Calculated properties

Crystal, Symmetry, System, Method, Remark, Result, observed
monoclinic BeRh4Mg8B23(213), Pm, -, r²SCAN, -, specific surface energy 1.92 J m-2, -
triclinic Ti3Al5O13, P-1, -, BEEF-vdW, the magnetic order is undecided, net spin moment 0.00 μ_B/atom, -
orthorhombic TaBe2N3, Cmc2_1, -, r²SCAN, -, calculated E_gap 2.45 eV, -
Cs3Al3Sb4, P21/c, -, r²SCAN, -, bulk modulus K 19 GPa, -
brownmillerite In2Ba2O5, -, -, HSE, -, calculated E_gap 2.19 eV, "optical gap 2.94 eV (at an unstated temperature, by diffuse reflectance spectroscopy, on a polycrystal)"
trigonal Sn5In2Ni9K2, P-3m1, -, r2SCAN+rVV10, -, enthalpy of formation -0.17 eV atom⁻¹, -
Li3Ta8Ir8Ga3Sn5, R3m, (11-20) surface, r²SCAN, -, specific surface energy 2.30 J m-2, -
hexagonal Ti3LiNa2As3, P6_3/mcm, -, r²SCAN, -, enthalpy of formation -0.46 eV atom⁻¹, -